Computed values

## orthorhombic ZrNbP (space group No. 62), +2.4% isotropic strain within the (001) plane
PBEsol results
volume: 17.2 Å^3/atom
experiment: unstrained ZrNbP (Pnma): volume = 17.08 Å³/atom (diffraction)

## tetragonal In₃P₂Sb (space group No. 119)
LDA results
formation energy from the elements: -0.12 eV atom⁻¹